Experiment gives LiIO3 (P63) a volume of 13.44 Å³/atom (diffraction).
Q: What does MACE-MPA-0 (machine-learned potential) give for alpha-LiIO3?
A: The V/N is 13.9 Å³/atom.

Q: What does DFT-PBEsol give for Co1 Mn1 in Pm-3m (biaxially strained by +3% in the (111) plane)?
A: The magnetization M is 2.02 μB per atom.